r2SCAN meta-GGA gives Ca4Sb2Te [No. 122] a κ_lat along the a axis at 300 K from the phonon Boltzmann equation in r2SCAN of 1.47 W m⁻¹ K⁻¹, a lattice thermal conductivity along the b axis at 300 K (BTE, r2SCAN) of 1.47 W m⁻¹ K⁻¹, a c-axis lattice thermal conductivity at 300 K from the Boltzmann transport equation with r2SCAN of 1.68 W m⁻¹ K⁻¹, a κ-weighted median phonon MFP (r2SCAN, BTE, 300 K) of 19.1 nm, an isotope-pure κ_ph at T = 300 K, averaged over directions (BTE, r2SCAN) of 1.55 W m⁻¹ K⁻¹ and a four-phonon scattering rate of heat-carrying phonons normalized to their total rate at 300 K (Boltzmann equation, r2SCAN functional) of 5.9 %. r2SCANh predicts that O4TaTl3 [No. 173] has a volume per atom of 25.0 A^3/atom. HSE06 hybrid DFT gives wolframite-type nickel molybdate (remark: without scattering by spins) a κ_ph(300 K) along a from HSE06 Boltzmann transport calculations of 6.11 W m⁻¹ K⁻¹, a κ_L along b at 300 K (BTE, HSE06) of 4.43 W m⁻¹ K⁻¹, a c-axis lattice thermal conductivity at 300 K from the Boltzmann transport equation with HSE06 of 9.63 W m⁻¹ K⁻¹, a mean phonon thermal conductivity κ_ph at 300 K for isotopically pure material (Boltzmann transport, HSE06) of 6.81 W m⁻¹ K⁻¹ and a HSE06 BTE lattice thermal conductivity κ_L in the best-conducting direction at 300 K of 9.66 W m⁻¹ K⁻¹. r2SCAN meta-GGA gives ZrGeO4 [I41/a] an E_form of -2.80 eV/atom. AMSET without the carriers' screening of phonons (r2SCAN's bands fitted to HSE06's, with spin-orbit coupling) gives Ag2Se3Si [No. 36] a (S²σ)_max along the best-performing axis (n-type, T = 600 K, AMSET) of 6.3 μW/(cm K²), an AMSET n-type conductivity at 600 K for n = 10¹⁹ cm⁻³ of 140 S/cm and a μ_n from AMSET at 600 K and 10¹⁹ electrons/cm³ of 87 cm²/(V s). r2SCAN meta-GGA predicts that Cu3Sc2 [No. 139] has a theoretical density of 5.93 g/cm3, an energy relative to competing phases of 17 meV/atom, a crystal binding energy relative to isolated atoms of 4.18 eV/atom and an electronic density of states at the Fermi level N(E_F) of 0.57 per eV per atom. r2SCAN meta-GGA gives Mg3HfPt4 [Pmma] a spectral width of the hyperbolic region of 0.00 eV, a CIELAB chroma C*_ab of 4, a CIELAB lightness of 82, a redness (a*) of 0.00, a CIELAB yellow-blue coordinate b* of 4 and a minimum plasma energy over polarizations of 4.13 eV. HSE06 (with r2SCAN's spin-orbit coupling added) gives Pb4La2O7 [P-1] (gap: HSE06, wavelength: 589, thickness: 500) a computed band gap including spin-orbit coupling of 3.21 eV and a computed E_g^dir − E_g (with SOC) of 0.00 eV. r2SCAN meta-GGA gives Al5Mn3 [No. 139] a K_0 of 99 GPa. r2SCAN+rVV10 gives a (221)-oriented AlS6Tb3 surface [No. 36] a specific surface energy of 0.78 J/m2. r2SCAN meta-GGA gives Ba3TiS5 [I4/mcm] an E_form of -2.20 eV/atom. r2SCAN meta-GGA gives In5Pd2Sc4 [No. 55] (NM calculation) an E_form of -0.64 eV/atom. r2SCAN+rVV10 gives a (10-11)-oriented Lu2Se surface [No. 194] a specific surface energy of 1.17 J/m2. r2SCAN+rVV10, harmonic gives KNaPtTe2 [No. 36] a lowest wavenumber of the cell-doubling phonons calculated with r2SCAN (negative if imaginary) of 17 1/cm, a r2SCAN maximum zone-center phonon frequency without the nonanalytic correction of 184 1/cm, a minimum optical phonon frequency at q = 0 (r2SCAN, imaginary given as negative) of 26 1/cm, a mean phonon wavenumber at the r²SCAN level of 113 1/cm, a r2SCAN ZPE of 21.1 meV/atom and an upper-to-lower edge frequency ratio of the lowest phonon band gap (r2SCAN, 1 if no gap) of 1. r2SCAN+rVV10 gives tantalum oxynitride [No. 12] a theoretical density of 8.73 g/cm3, an energy relative to competing phases of 78 meV/atom and a crystal binding energy relative to isolated atoms of 7.49 eV/atom. r2SCAN with the coupling to phonons predicts that Er3Tl4 [No. 148] has a r2SCAN Sommerfeld coefficient of 19.54 mJ/(mol K²). r2SCAN+rVV10 predicts that a (201)-oriented Bi2Pd3Sr surface [No. 12] (remark: perhaps lowered by a distortion) has a specific surface energy of 0.83 J/m2. r2SCAN+DMFT at 600 K with a fixed double counting, paramagnetic, with an assumed rate for phonons predicts that MgMn6Sn6 [No. 191] has a DMFT-calculated specific electrical resistance at 600 K of 213 uOhm cm and a paramagnetic DMFT Seebeck coefficient at 600 K of -3 uV/K. rev-vdW-DF2 gives CFLa [No. 12] a volume per atom of 16.4 A^3/atom. r2SCAN+rVV10 gives Li2Ni12P7 [No. 174] a volume per atom of 11.5 A^3/atom. Experimentally, it has a volume of 12.07 Å³/atom (diffraction). r2SCAN meta-GGA gives chalcopyrite lithium indium telluride an optical dielectric constant calculated with r2SCAN of 6.43. r2SCAN+U predicts that chromium arsenate [No. 62] has a volume per atom of 11.2 A^3/atom. r2SCAN meta-GGA gives BeCdGe2P4 [No. 82] a largest eigenvalue of κ_lat (r2SCAN, phonon BTE, T = 300 K) of 21.45 W m⁻¹ K⁻¹. Boltzmann equation in r2SCAN+rVV10 gives AgCuHgS4Si [No. 82] a proportion of κ_lat due to interband phonon tunnelling at 300 K (r2SCAN with vdW interactions) of 20.5 %, a κ_L,max/κ_L,min at 300 K (r2SCAN, BTE) of 1.83, a worst-direction phonon thermal conductivity k_ph at 300 K (Boltzmann transport, r2SCAN) of 0.44 W m⁻¹ K⁻¹, a mean relative phonon linewidth at 300 K (dispersion-corrected r2SCAN) of 4.9 % and an average lattice thermal conductivity at 300 K from the Boltzmann transport equation with r2SCAN of 0.68 W m⁻¹ K⁻¹. r2SCAN+rVV10 predicts that Pd2Te3 [R-3m] has a volume per atom of 23.6 A^3/atom. r2SCAN, harmonic predicts that InSiO3 [P-31m] has a minimum optical phonon frequency at q = 0 (r2SCAN, imaginary given as negative) of 133 1/cm, a r2SCAN maximum zone-center phonon frequency without the nonanalytic correction of 822 1/cm, a lowest wavenumber of the cell-doubling phonons calculated with r2SCAN (negative if imaginary) of 36 1/cm, a r2SCAN most negative phonon frequency (0 if no imaginary modes) of 0 1/cm, a r²SCAN maximum phonon frequency ω_max of 921 1/cm and a mean phonon wavenumber at the r²SCAN level of 462 1/cm. r2SCAN meta-GGA gives ordered Zr0.75Ti0.25O2 [No. 121] a volume per atom of 11.1 A^3/atom. r2SCAN meta-GGA predicts that CaGa2Mg2Sn2 [No. 71] has a volume per atom of 23.8 A^3/atom. r2SCAN meta-GGA gives a (11-21)-oriented CaCdPb surface [No. 189] a specific surface energy of 0.65 J/m2. r2SCAN0 gives GaO3Si [No. 162] a net spin moment of 0.00 μB per atom. r2SCAN meta-GGA predicts that zinc pyroarsenate [No. 15] has a static dielectric constant of 8.8. r2SCAN+rVV10 gives As2Ba [No. 7] a net spin moment of 0.00 μB per atom.